DFT results

When Fe3Pt3Sb2As (P-6) (on the lattice of Fe3Ni3Sb2As) is calculated with hybrid DFT (HSE06), the calculated band-gap energy is 0.00 eV. We ran optB86b-vdW on CdSnGeZnO4 (Pm) and found that its calculated band-gap energy is 0.53 eV. We ran hybrid DFT (HSE06) on In6N2AsPSb2 (Cm) and found that its calculated band-gap energy is 0.00 eV. When CaO (Fm-3m) is measured, the band gap is 7.0 eV. When B3 calcium oxide is calculated with DFT (LDA), the calculated band-gap energy is 3.32 eV.